DFT results

[GGA-PBEsol] hexagonal GeO2, uniaxial strain ∥ [1-100]: +0.75%: m_e* = 0.40 m0
[SevenNet-l3i5 (machine-learned potential)] rock-salt SrS in Fm-3m: volume per atom = 28 Å³ per atom; vs observed: volume 27.26 Å³/atom (diffraction)
[r2SCAN+SOC] ordered Hf0.2Ti0.8N in No. 166 (remark: doubtful: it includes the strain energy of another functional's geometry): enthalpy of formation = -1.9 eV atom⁻¹
[GW (G0W0@PBE)] ordered Ge0.375Si0.625 in No. 35: calculated lowest direct band-gap energy E_dir = 0.814 eV